Sr2B2O5 (P21/c): calculated and measured properties

Volume. Calculations give 13.6 Å³/atom with r2SCANh and 13.66 Å³/atom with DFT (r2SCAN). Measurements give 13.66 Å³/atom (295 K, diffraction) and 13.56 Å³/atom (diffraction).